Calculated properties

Calculations on BeMgSiC$_2$ (space group P3m1, no. 156) with r²SCAN yield a volume per atom of 9.5 Å³ per atom. Calculations on SrBaSiO$_4$ (space group P2$_1$2$_1$2$_1$, no. 19) with GGA-PBEsol yield a volume per atom of 14.5 Å³ per atom. With r²SCAN, we obtain for ordered In$_{0.5}$Al$_{0.5}$F$_2$ (space group Cmcm, no. 63) a volume per atom of 15.0 Å³ per atom. With r2SCAN+rVV10, we obtain for Nb2O2F3 (space group C2/c) a volume per atom of 12.7 Å³ per atom. Experimentally, it has a volume of 12.79 Å³/atom (296 K, diffraction).